Calculated properties

## WMoN₂ in P-3m1, No. 164
PET-OMat-S (machine-learned potential) results
remark: without LO-TO splitting
highest phonon wavenumber at q = 0 (without LO–TO splitting): 569 1/cm

## Ge₄SSe₂Te in C2/m, No. 12
PET-OMAD-S (machine-learned potential) results
remark: without LO-TO splitting
highest phonon wavenumber at q = 0 (without LO–TO splitting): 181 1/cm

## B4 ZnO, +3% shear strain between [11-20] and [0001]
DFT-LDA results
remark: without LO-TO splitting
highest phonon wavenumber at q = 0 (without LO–TO splitting): 555 1/cm
measured: unstrained ZnO (P63mc): highest zone-centre phonon 551.7 cm⁻¹ (single crystal, 10 K, inelastic neutron scattering)

## Zr₄V₄W₃Re in C2/m, No. 12
PET-OMat-S (machine-learned potential) results
remark: without LO-TO splitting
highest phonon wavenumber at q = 0 (without LO–TO splitting): 316 1/cm

## InGaAl2N4 in P3m1
GGA-PBE results
remark: without LO-TO splitting
highest phonon wavenumber at q = 0 (without LO–TO splitting): 783 1/cm

## CuAl in P4/mmm, No. 123
SevenNet-0 (machine-learned potential) results
remark: doubtful: it relaxed to a cell whose proportions differ from the given one's by over 8%; without LO-TO splitting
highest phonon wavenumber at q = 0 (without LO–TO splitting): 254 1/cm

## L12 Pd3Au in Pm-3m
GGA-PBEsol results
remark: without LO-TO splitting
highest phonon wavenumber at q = 0 (without LO–TO splitting): 209 1/cm

## zincblende GaSb in F-43m, No. 216, +3% uniaxial strain along [111]
DFT-LDA results
remark: without LO-TO splitting
highest phonon wavenumber at q = 0 (without LO–TO splitting): 226 1/cm
measured: unstrained GaSb (zinc blende, F-43m): highest zone-centre phonon 225.6 cm⁻¹ (Raman scattering)

## Cu2O in Pn-3m, +1.2% biaxial strain in the (001) plane
GGA-PBEsol results
remark: without LO-TO splitting
highest phonon wavenumber at q = 0 (without LO–TO splitting): 663 1/cm
measured: unstrained Cu2O (cuprite, Pn-3m): highest zone-centre phonon 605 cm⁻¹ (single crystal, infrared reflectance with Kramers-Kronig transformation)

## Na₄AuCuP₂ in C2/m, No. 12
GGA-PBE results
remark: without LO-TO splitting
highest phonon wavenumber at q = 0 (without LO–TO splitting): 339 1/cm

## Pb2TiSnO6 in Pmm2
SevenNet-l3i5 (machine-learned potential) results
remark: without LO-TO splitting
highest phonon wavenumber at q = 0 (without LO–TO splitting): 669 1/cm

## HfZr in P-6m2, +2% biaxial strain in the (0001) plane
PET-MAD-S 1.6 (machine-learned potential) results
remark: without LO-TO splitting
highest phonon wavenumber at q = 0 (without LO–TO splitting): 136 1/cm

## SnSiO4 in Cmmm
GGA-PBEsol results
remark: without LO-TO splitting
highest phonon wavenumber at q = 0 (without LO–TO splitting): 826 1/cm

## Sn2GeSi in P3m1, -0.75% biaxial strain in the (0001) plane
GFN1-xTB (tight binding) results
remark: without LO-TO splitting
highest phonon wavenumber at q = 0 (without LO–TO splitting): 359 1/cm

## Tl₂TeI₆ in Fm-3m, No. 225
MACE-MPA-0 (machine-learned potential) results
remark: without LO-TO splitting
highest phonon wavenumber at q = 0 (without LO–TO splitting): 152 1/cm

## Pb2SnSe2Te in Immm
MACE-MPA-0 (machine-learned potential) results
remark: without LO-TO splitting
highest phonon wavenumber at q = 0 (without LO–TO splitting): 121 1/cm

## HfSi5N8 in R-3m
PET-OMat-S (machine-learned potential) results
remark: without LO-TO splitting
highest phonon wavenumber at q = 0 (without LO–TO splitting): 920 1/cm

## Ca₃Zn₂O₅ in R-3m, No. 166
MACE-MPA-0 (machine-learned potential) results
remark: without LO-TO splitting
highest phonon wavenumber at q = 0 (without LO–TO splitting): 528 1/cm

## CrW3C2N2 in Fmm2
SevenNet-0 (machine-learned potential) results
remark: without LO-TO splitting
highest phonon wavenumber at q = 0 (without LO–TO splitting): 588 1/cm

## Na₃LiBr₄ in P-43m, No. 215
PET-OMAD-S (machine-learned potential) results
remark: without LO-TO splitting
highest phonon wavenumber at q = 0 (without LO–TO splitting): 282 1/cm

## Ga₂TeSe in R3m, No. 160, -1.5% biaxial strain in the (0001) plane, other dimensions held
MACE-MPA-0+D3(BJ) (machine-learned potential) results
remark: without LO-TO splitting
highest phonon wavenumber at q = 0 (without LO–TO splitting): 273 1/cm

## hexagonal close-packed Ir, at 20 GPa
DFT-LDA results
remark: without LO-TO splitting
highest phonon wavenumber at q = 0 (without LO–TO splitting): 237 1/cm

## marcasite FeTe2 in Pnnm, -3% uniaxial strain along [010], other dimensions held
GGA-PBE results
remark: without LO-TO splitting
highest phonon wavenumber at q = 0 (without LO–TO splitting): 285 1/cm

## Cd₃SSeTe in P3m1, No. 156
r²SCAN results
remark: without LO-TO splitting
highest phonon wavenumber at q = 0 (without LO–TO splitting): 283 1/cm